Calculated properties

Hg2TeSe [P-4m2, #115] by DFT (PBEsol) => atomic volume 32 Å³ per atom
Li4C2PN3 [Amm2, #38] by DFT (PBEsol) => atomic volume 14 Å³ per atom
Nb2CrFe [P4/mmm, #123] by DFT (PBEsol) => atomic volume 14 Å³ per atom
SiGe5N8 [I-4, #82] by PET-OMat-S+D3(BJ) (machine-learned potential) => atomic volume 11 Å³ per atom
VCoSi [F-43m] by PET-OMat-S (machine-learned potential) => atomic volume 13 Å³ per atom; vs experimental value: VCoSi (Pnma): volume 12.23 Å³/atom (293 K, diffraction)
In2PAs [I-42d, #122] by DFT (PBE) => atomic volume 28 Å³ per atom
ThCr2Si2-type CeIr2Si2 by DFT (PBEsol) => atomic volume 17 Å³ per atom; vs experimental value: volume 17.00 Å³/atom (diffraction)
Ag2CeYSe4 [C2/m, #12] by DFT (PBEsol) => atomic volume 23 Å³ per atom
Al5GaAs6 [P31m, #157] by PET-OMAD-S (machine-learned potential) => atomic volume 23 Å³ per atom
InBAl2SbP3 [Pmm2, #25] by SevenNet-0 (machine-learned potential) => atomic volume 21 Å³ per atom
Rb2In2Br3F3 [R3m, #160] by DFT-LDA => atomic volume 25 Å³ per atom
zinc-blende ZnS by DFT (PBEsol) => atomic volume 19 Å³ per atom; vs experimental value: volume 19.84 Å³/atom (diffraction)
In5P2AsSb2 [R3m] by r2SCAN meta-GGA => atomic volume 30 Å³ per atom
alpha-cristobalite GeO2 [P41212, #92] by MACE-MPA-0+D3(BJ) (machine-learned potential) => atomic volume 15 Å³ per atom; vs experimental value: GeO2 (P42/mnm): volume 9.26 Å³/atom (diffraction)
Be2Zn6S6TeSe [Pm, #6] by DFT (PBEsol) => atomic volume 19 Å³ per atom
NdGaO3 [R-3c, #167] by DFT (PBEsol) => atomic volume 11 Å³ per atom; vs experimental value: NdGaO3 (Pnma): volume 11.44 Å³/atom (diffraction)
InGaS3 [R3c, #161] by PET-OMAD-S (machine-learned potential) => atomic volume 20 Å³ per atom
LaRu3Si2 [P6/mmm] by DFT (PBEsol) => atomic volume 16 Å³ per atom; vs experimental value: LaRu3Si2 (P63/m): volume 16.55 Å³/atom (diffraction)
GaAl4P5 [R3m, #160] by MACE-MPA-0 (machine-learned potential) => atomic volume 21 Å³ per atom
ZrTi3S5O3 [Amm2, #38] by DFT (PBE) => atomic volume 18 Å³ per atom
Sn2Si3Ge5 [C2, #5] by GFN1-xTB (tight binding) => atomic volume 25 Å³ per atom
In6P4SbAs [Cm] by r2SCAN meta-GGA => atomic volume 28 Å³ per atom
CdS [P63/mmc] by DFT-LDA => atomic volume 20 Å³ per atom; vs experimental value: CdS (F-43m): volume 24.81 Å³/atom (diffraction)
In2Al2As3Sb [Amm2, #38] by r2SCAN meta-GGA => atomic volume 27 Å³ per atom